Calculated properties

Within r2SCAN, a Hf substitutional on Ti (Hf_Ti) in TiNiGe [P4/nmm, tetragonal] (substitution level 1/8) is found to have a cell parameter a of 3.685 Å, a lattice parameter c of 6.241 Å, a ⟨d⟩ from the doped site to its 9 NNs of 2.720 Å and a relative change in mean atomic volume of 1.418 %.

Within r2SCAN, stannite Cu₂HgSiTe₄ [I4̄2m, tetragonal] is found to have a cell parameter a of 6.148 Å and a lattice parameter c of 11.85 Å. Measurements on it find a = 6.092, c = 11.831 Å (stannite, 300 K).

B5P2AsSb2 [R3m] was studied in r2SCAN, where its cell parameter a equals 3.454 Å and its lattice parameter c equals 42.43 Å.

Within PBEsol, a (101)-oriented slab of RhAuIn₄ (~7 Å thick ({111} of the parent cubic lattice)) is found to have a cell parameter a of 4.497 Å, a lattice constant b of 7.901 Å, an average nearest-neighbor distance ⟨d_NN⟩ of 2.711 Å and a vertical distance between the top and bottom atoms of 5.643 Å.

A P substitutional on Si (P_Si) in SiSb₄Te₇ [P3̄m1, trigonal] (substitution level 1/4) was studied in r²SCAN+rVV10, where its cell parameter a equals 4.253 Å, its lattice parameter c equals 24.03 Å, its ⟨d⟩ from the doped site to its 6 NNs equals 2.952 Å and its relative change in mean atomic volume equals 0.126 %.

USbTe [P4/nmm, tetragonal] was studied in PBEsol, where its cell parameter a equals 4.247 Å and its lattice parameter c equals 8.826 Å. In experiments on it, a = 4.321, c = 9.063 Å (tetragonal P4/nmm, quoted experimental lattice constant).

A Ni substitutional on Si (Ni_Si) in B20 CoSi (substitution level 1/16) was studied in r2SCAN, where its cell parameter a equals 4.398 Å, its ⟨d⟩ from the doped site to its 13 NNs equals 2.522 Å and its relative change in mean atomic volume equals 1.052 %.

Within r2SCAN, a Hg substitutional on Cd (Hg_Cd) in Cu₂CdSnS₄ [Pmn2₁, orthorhombic] (substitution level 1/4) is found to have a cell parameter a of 7.853 Å, a lattice constant b of 6.725 Å, a lattice parameter c of 6.436 Å, a ⟨d⟩ from the doped site to its 4 NNs of 2.576 Å and a relative change in mean atomic volume of 0.180 %.

A Mn substitutional on Mg (Mn_Mg) (3-fold site) in low-pressure Mg₃BN₃ (substitution level 1/24) was studied in r2SCAN, where its cell parameter a equals 3.534 Å, its lattice parameter c equals 16.04 Å, its ⟨d⟩ from the doped site to its 3 NNs equals 2.053 Å and its relative change in mean atomic volume equals 0.143 %.

A Ti substitutional on W (Ti_W) in NiWO₄ [P2/c, monoclinic] (substitution level 1/4) was studied in r2SCAN (remark: not the ground state), where its cell parameter a equals 4.500 Å, its lattice constant b equals 5.551 Å, its lattice parameter c equals 4.907 Å, its ⟨d⟩ from the doped site to its 6 NNs equals 1.991 Å and its relative change in mean atomic volume equals -3.647 %.

Within r2SCAN, In₂Se [P3̄m1, trigonal] is found to have a cell parameter a of 4.152 Å, a lattice parameter c of 5.536 Å, a ρ of 6.201 g cm⁻³, an average nearest-neighbor distance ⟨d_NN⟩ of 2.949 Å and a minimum atomic pair distance r_min of 2.949 Å. In experiments on In2Se (phase not stated), the density is 6.17 g/cm³.

CrIr₂ [P6̄2m, hexagonal] was studied in r2SCAN, where its cell parameter a equals 7.161 Å and its lattice parameter c equals 2.697 Å.

Within r2SCAN, Ru substituting for Rh in Mg2RhAl3 [R-3m] (1 in 4) is found to have a cell parameter a of 5.274 Å, a lattice parameter c of 12.43 Å, a ⟨d⟩ from the doped site to its 6 NNs of 2.566 Å and a relative change in mean atomic volume of -0.057 %.

Within r2SCAN, Sc₂GeN [R3̄m, rhombohedral] is found to have a cell parameter a of 3.255 Å and a lattice parameter c of 20.14 Å.

A Ca substitutional on Mg (Ca_Mg) (next to 2 Au, 4 Mg and 6 Pt) in Mg₆Pt₅Au [P2/m, monoclinic] (substitution level 1/12) was studied in r2SCAN, where its cell parameter a equals 4.676 Å, its lattice constant b equals 6.014 Å, its lattice parameter c equals 6.973 Å, its ⟨d⟩ from the doped site to its 12 NNs equals 2.915 Å and its relative change in mean atomic volume equals 2.622 %.

Within r2SCAN, a vanadium substitutional on Sn in stannite-type Cu₂HgSnTe₄ (substitution level 1/4) is found to have a cell parameter a of 6.204 Å, a lattice parameter c of 12.39 Å, a ⟨d⟩ from the doped site to its 4 NNs of 2.645 Å and a relative change in mean atomic volume of -1.593 %.